First-principles data

With r2SCAN, we obtain for NbRu3 [I4/mmm, #139] a DOS within ~0.2 eV of E_F of 0.995 states/eV per atom, a mean Fermi velocity ⟨v_F⟩ of 4.870 10⁵ m/s, an isotropically averaged Drude plasma energy of 7.250 eV, an in-plane Drude plasma frequency of 7.173 eV, a c-axis unscreened plasma energy of 7.404 eV and a product of resistivity and electron mean free path, averaged over directions of 5.594 10⁻¹⁶ Ω m².
With HSE06, we obtain for AgAu [Pmma, #51] a DOS within ~0.4 eV of E_F of 0.243 states/eV per atom, an ω_max(Γ) of the simulation cell of 159.4 cm-1 and an alloy formation energy referenced to the P63/mmc phases of gold and silver of -62.21 meV/atom.
With HSE06, we obtain for Sc2Ti3Ir [R-3m, #166] a theoretical band gap of 0.00 eV.
With PBEsol, we obtain for CdMnTe2 [Pmm2] (remark: not the ground state) a magnetization M of 1.25 μ_B/atom.
Calculations on SnSi2Ge3 [I-4m2, #119] (+1% [001] uniaxial strain) with LC-ωPBE yield a theoretical band gap of 4.99 eV.
Calculations on La2Zn3Al [Cm, #8] with PBEsol (remark: without LO-TO splitting) yield a highest optical phonon frequency at Γ of 269 cm-1.
With mBEEF, we obtain for Ca4PAsO [I4mm, #107] a mean atomic volume of 22.7 Å³ per atom.
With r2SCAN, we obtain for CrCuTe4 [P2/m, #10] (biaxial ε_∥ = +1.5%, (100) plane) (remark: without LO-TO splitting) a highest optical phonon frequency at Γ of 229 cm-1.
Calculations on TiAl2 [Cmmm] (-3% biaxial strain in the (100) plane) with HSE06 yield a theoretical band gap of 0.00 eV.
With r2SCAN, we obtain for MoAs2 [C2/m] (+1.6% biaxial strain in the (001) plane, other dimensions held) a min. optical phonon freq. at Γ (imag. as negative) of 136.9 cm-1.
Calculations on tantalum(II) oxide [R-3m, #166] (pressurized to 4 GPa) with LDA yield a mean atomic volume of 10.4 Å³ per atom. Experiment gives TaO (Fm-3m) at ambient pressure a volume of 10.81 Å³/atom (diffraction).
Calculations on WAuSe4 [P2/m, #10] with SevenNet-0 (machine-learned potential) (remark: doubtful: it relaxed to a cell whose proportions differ from the given one's by over 8%) yield a formation energy from the elements of -0.23 eV atom⁻¹.
Calculations on Sc3Ni2Zn [P4/mmm, #123] (same cell size and shape as Sc3Pd2Zn) with HSE06 yield a theoretical band gap of 0.00 eV.
With N12, we obtain for CaTiIrIn [F-43m, #216] an electron effective mass m* of 1.29 m_0.
Calculations on AgAu3Al4 [I4mm, #107] with PET-OMAD-S (machine-learned potential) (remark: doubtful: the cell and its end members may not have kept one structure) yield an energy relative to the composition-weighted average of AuAl and AgAl in their P4/nmm forms of 3.471 meV/atom.
With PET-OMAD-S (machine-learned potential), we obtain for Ir6SnPb5 [R32, #155] a bulk modulus B of 140 GPa.